Simulation summary

AuAl3 in P63/mmc by r2SCAN -> density of electronic states g(E) within roughly 0.2 eV on either side of the Fermi level 0.430 states/eV per atom
NbTiCN in P3m1 by r2SCAN -> bulk modulus B 275 GPa
NaCl-type scandium monosulfide, external pressure of 2.5 GPa by PBEsol -> atomic volume 17 A^3/atom [measured: ScS (Fm-3m) at ambient pressure: volume 17.23 Å³/atom (diffraction)]
HgTe in F-43m by PBEsol -> atomic volume 35 A^3/atom [measured: volume 33.50 Å³/atom (diffraction)]
InGaB2N4 in I-4 by PET-OMAD-S (machine-learned potential) -> atomic volume 9 A^3/atom
fluorite-type PtIn2 by MS2 -> atomic volume 21 A^3/atom [measured: volume 21.48 Å³/atom (diffraction)]
Ba3SrCl8 in Pm-3m by PET-OMAD-S (machine-learned potential) -> atomic volume 31 A^3/atom
WV2 in Fd-3m by PET-MAD-S 1.6 (machine-learned potential) -> heat of formation 0.0 eV per atom
fluorite-type AuGa2, under uniaxial strain of +3% in the [001] direction by PBEsol -> density of electronic states g(E) within roughly 0.2 eV on either side of the Fermi level 0.310 states/eV per atom, mean Fermi velocity ⟨v_F⟩ 11.04 10⁵ m/s, intraband plasma frequency ω_p (isotropic average) 7.665 eV, Drude plasma frequency for light polarized in the basal plane 7.521 eV, Drude ħω_p (c-axis component) 7.947 eV, direction-averaged ρλ 10.19 10⁻¹⁶ Ω m²
WVN2 in P-6m2 by r2SCAN -> density of electronic states g(E) within roughly 0.2 eV on either side of the Fermi level 0.489 states/eV per atom, mean Fermi velocity ⟨v_F⟩ 4.382 10⁵ m/s, intraband plasma frequency ω_p (isotropic average) 5.392 eV, Drude plasma frequency for light polarized in the basal plane 5.285 eV, Drude ħω_p (c-axis component) 5.600 eV, direction-averaged ρλ 7.896 10⁻¹⁶ Ω m²
B2 rhodium aluminide in Pm-3m, -1.5% strain along the [111] axis, no transverse cell relaxation by PBEsol -> 300 K lattice-scattering resistivity in the basal plane 4.158 μΩ·cm, phonon-induced electrical resistivity in the c direction at 300 K 4.083 μΩ·cm, EPC constant λ 0.113, electronic mean free path at T = 300 K 58.59 nm
HfTaC2 in P4/nmm by PBEsol -> atomic volume 12 A^3/atom
WVC2 in Pmm2 by PET-MAD-S 1.6 (machine-learned potential) -> heat of formation -0.3 eV per atom
ZnTe in F-43m by TASK -> theoretical smallest direct gap 2.712 eV [measured: band gap 2.26 eV]
WC-type NbN in P-6m2, +2% biaxial strain in the (11-20) plane by PBE -> lowest Γ-point phonon frequency excluding acoustic modes (imaginary reported as negative) 464.3 cm⁻¹
AlAg in R-3m by PBEsol -> crystallographic density D_x 6.909 g/cm³, mean nearest-neighbour (NN) spacing 2.768 Å, unit-cell parameter a 2.920 Å, lattice parameter c 13.17 Å, mean bond length between the Ag site and its 12 nearest neighbours 2.844 Å
rutile SnO2 in P42/mnm, at 12 GPa by rigid-ion Morse (force field) -> atomic volume 11 A^3/atom [measured: SnO2 (P42/mnm) at ambient pressure: volume 11.97 Å³/atom (diffraction)]
magnesite (MgCO3) in R-3c by PBEsol -> atomic volume 9 A^3/atom [measured: volume 9.31 Å³/atom (297 K, diffraction)]
Zr2TaWN2 in P4mm by r2SCAN -> crystallographic density D_x 10.77 g/cm³, mean nearest-neighbour (NN) spacing 2.242 Å, unit-cell parameter a 3.024 Å, lattice parameter c 9.697 Å, avg. 1NN shell distance (Zr site) 2.402 Å
Sc6InSnC2 in Fm-3m by PET-OMAD-S (machine-learned potential) -> bulk modulus B 102 GPa
silver aluminium sulfide in P3m1 by PBEsol on HSE06 bands + SOC -> hole mobility in the ab plane at 300 K 13.46 cm²/Vs, hole mobility along the c axis at 300 K 10.16 cm²/Vs, 300 K mobility of holes in the loading direction 10.16 cm²/Vs, μ_p (⊥ stress, avg., 300 K) 13.46 cm²/Vs
AlB2-type magnesium diboride in P6/mmm by PBEsol -> density of electronic states g(E) within roughly 0.2 eV on either side of the Fermi level 0.233 states/eV per atom, mean Fermi velocity ⟨v_F⟩ 8.464 10⁵ m/s, isotropic shear modulus μ (Hill approximation) 125.0 GPa, Hill-averaged Young's modulus 294.8 GPa, c11 435.6 GPa, c12 56.02 GPa [measured: shear modulus 115.3 GPa (ceramic, resonant ultrasound spectroscopy), Young's modulus 273.5 GPa (ceramic, resonant ultrasound spectroscopy)]
RuCuAl2 in P4/mmm by PBEsol -> resistivity ρ at 300 K 9 μΩ·cm
rock-salt TiC in Fm-3m, -1.6% biaxial strain in the (001) plane by GFN1-xTB (tight binding) -> strain energy 8.216 meV per atom, mean in-plane stress σ_∥ (positive = tensile) -8.727 GPa